Calculated properties

r²SCAN run on Rb2In2(Te4O10)(TeO3)2 (P-1) finished: a-axis lattice constant = 5.797 Å, b-axis lattice constant = 7.653 Å, lattice parameter c = 11.216 Å, lattice angle α = 79.38 deg, angle between the a and c axes = 89.41 deg, lattice angle γ = 71.02 deg
B3LYP run on VNa3B6O13 (P2_12_12_1) (remark: it relaxed far from the starting structure) finished: a-axis lattice constant = 7.738 Å, b-axis lattice constant = 10.329 Å, lattice parameter c = 12.846 Å; vs experiment: a = 7.736, b = 10.188, c = 12.57 Å (273 K, diffraction, on the paper's own axes)
BEEF-vdW run on thenardite-type disilver sulfate finished: a-axis lattice constant = 5.830 Å, b-axis lattice constant = 11.278 Å, lattice parameter c = 12.732 Å; vs experiment: a = 5.82 Å (oF56, on the paper's own axes)
HSE06+D3 run on Mn4Nb2O9 (P-3c1) (remark: D3 may have made this false) finished: a-axis lattice constant = 5.273 Å, lattice parameter c = 14.185 Å; vs experiment: a = 5.329, c = 14.315 Å (diffraction)
HSE run on tetragonal Pb2CsBr5 finished: a-axis lattice constant = 8.556 Å, lattice parameter c = 15.998 Å; vs experiment: a = 8.48, c = 15.25 Å (body-centered tetragonal, 300 K)
r²SCAN run on LiYF4 (I41/a) finished: a-axis lattice constant = 5.162 Å, lattice parameter c = 10.727 Å; vs experiment: a = 5.155 Å (scheelite, single crystal)
r²SCANh run on ZnSb2O6 (P42/mnm) finished: a-axis lattice constant = 4.666 Å, lattice parameter c = 9.253 Å; vs experiment: a = 4.66, c = 9.24 Å (tetragonal)
r²SCAN run on α-MoO3 (Pnma) finished: a-axis lattice constant = 14.444 Å, b-axis lattice constant = 3.677 Å, lattice parameter c = 3.917 Å; vs experiment: a = 3.958, b = 13.864, c = 3.698 Å (orthorhombic layered alpha, powder XRD, on the paper's own axes)
HSE06+D3 run on gamma-disilver tungstate (remark: D3 may have made this false) finished: a-axis lattice constant = 9.304 Å; vs experiment: a = 9.335 Å (powder X-ray diffraction)
GGA-PBE run on Sn2P2Se6 (P21/c) finished: a-axis lattice constant = 6.959 Å, b-axis lattice constant = 7.875 Å, lattice parameter c = 12.017 Å, angle between the a and c axes = 124.26 deg; vs experiment: a = 6.81, b = 7.679, c = 11.706 Å (diffraction structure determination, on the paper's own axes)
revPBE+D3 run on antifluorite diberyllium boride finished: a-axis lattice constant = 4.467 Å; vs experiment: a = 4.663 Å (anti-fluorite, 298 K)
vdW-DF2 run on europium hexaboride (EuB6) (Pm-3m) finished: a-axis lattice constant = 4.189 Å; vs experiment: a = 4.178 Å (CaB6 type, 300 K)
r²SCAN0 run on VCuRb2S4 (Fddd) finished: a-axis lattice constant = 5.449 Å, b-axis lattice constant = 13.423 Å, lattice parameter c = 23.501 Å; vs experiment: a = 5.448, b = 13.31, c = 23.431 Å (293 K, diffraction, on the paper's own axes)
HSE run on wurtzite CdSe (P63mc) finished: a-axis lattice constant = 4.349 Å, lattice parameter c = 7.085 Å; vs experiment: a = 6.05 Å
revTPSS run on α-anhydrous cadmium sulfate (Pmn2_1) finished: a-axis lattice constant = 6.591 Å, b-axis lattice constant = 4.760 Å, lattice parameter c = 4.787 Å; vs experiment: a = 6.558, b = 4.698, c = 4.719 Å (diffraction, on the paper's own axes)
PBE+D3 run on samarium orthochromite (SmCrO3) (Pnma) finished: a-axis lattice constant = 5.538 Å, b-axis lattice constant = 7.631 Å, lattice parameter c = 5.330 Å; vs experiment: a = 5.488, b = 7.626, c = 5.354 Å (powder, X-ray diffraction, on the paper's own axes)
r²SCAN run on triclinic cupric tungstate (remark: in a magnetic state that probably isn't this functional's lowest, since another run in it finds one of lower formation energy) finished: a-axis lattice constant = 4.707 Å, b-axis lattice constant = 4.886 Å, lattice parameter c = 5.895 Å, lattice angle α = 87.59 deg, angle between the a and c axes = 81.97 deg, lattice angle γ = 86.80 deg; vs experiment: a = 4.709, b = 5.845, c = 4.884 Å (triclinic cuproscheelite, powder x-ray diffraction, on the paper's own axes)
HSE run on SrNa2GeS4 (R3c) finished: a-axis lattice constant = 23.763 Å, lattice parameter c = 6.964 Å; vs experiment: a = 23.543, c = 6.946 Å (296 K, diffraction)
optB88-vdW run on Ba(IO3)2·H2O (C2/c) finished: a-axis lattice constant = 13.206 Å, b-axis lattice constant = 7.955 Å, lattice parameter c = 9.063 Å, angle between the a and c axes = 131.50 deg; vs experiment: b = 7.981 Å (single crystal, 295 K, single-crystal X-ray diffraction, on the paper's own axes)
GGA-PBEsol run on LiCa3OsO6 (R-3c) finished: a-axis lattice constant = 9.187 Å, lattice parameter c = 10.692 Å; vs experiment: a = 9.274, c = 10.78 Å (290 K, diffraction)
revPBE run on Ag7PbP3S12 (P21/c) (remark: it relaxed far from the starting structure) finished: a-axis lattice constant = 11.152 Å, b-axis lattice constant = 10.381 Å, lattice parameter c = 22.632 Å, angle between the a and c axes = 120.11 deg
PBE+D3 run on neodymium hexaboride (NdB6) (Pm-3m) finished: a-axis lattice constant = 4.104 Å; vs experiment: a = 4.128 Å
GGA-PBE run on alpha-FeP4 (P21/c) finished: a-axis lattice constant = 4.624 Å, b-axis lattice constant = 13.696 Å, lattice parameter c = 7.023 Å, angle between the a and c axes = 101.46 deg
rev-vdW-DF2 run on monoclinic Li2ZrO3 (C2/c) finished: a-axis lattice constant = 5.365 Å, b-axis lattice constant = 9.058 Å, lattice parameter c = 5.394 Å, angle between the a and c axes = 111.74 deg; vs experiment: a = 5.422, b = 9.022, c = 5.419 Å (neutron powder diffraction, on the paper's own axes)
optB88-vdW run on LaVO4 (P21/c) finished: a-axis lattice constant = 6.745 Å, b-axis lattice constant = 7.302 Å, lattice parameter c = 8.415 Å, angle between the a and c axes = 125.87 deg; vs experiment: b = 7.283 Å (powder XRD at ambient pressure, on the paper's own axes)
revPBE+D3 run on B32 InLi finished: a-axis lattice constant = 6.702 Å; vs experiment: a = 6.792 Å (Zintl phase)
vdW-DF-cx run on SnGa4S7 (Pc) finished: a-axis lattice constant = 7.246 Å, b-axis lattice constant = 6.349 Å, lattice parameter c = 12.402 Å, angle between the a and c axes = 106.80 deg; vs experiment: a = 7.269, b = 6.361, c = 12.408 Å (293 K, X-ray diffraction, on the paper's own axes)
r²SCAN run on Au2Y (I4/mmm) finished: a-axis lattice constant = 3.729 Å, lattice parameter c = 9.008 Å; vs experiment: a = 3.691, c = 8.959 Å (MoSi2 type)
GGA-PBE run on cubic praseodymium dihydride finished: a-axis lattice constant = 5.556 Å; vs experiment: a = 5.517 Å (fcc)
GGA-PBEsol run on β-alumina (NaAl11O17) finished: a-axis lattice constant = 5.611 Å, lattice parameter c = 22.626 Å; vs experiment: a = 5.61 Å (beta-alumina, 273 K, regression of lattice parameter data, value at 0 C)
optB86b-vdW run on Ba3Bi2TeO9 (P-3c1) finished: a-axis lattice constant = 6.224 Å, lattice parameter c = 14.786 Å; vs experiment: a = 6.183, c = 14.864 Å (diffraction)
HSE06+D3 run on rock-salt europium sulphide (Fm-3m) finished: a-axis lattice constant = 5.859 Å; vs experiment: a = 5.968 Å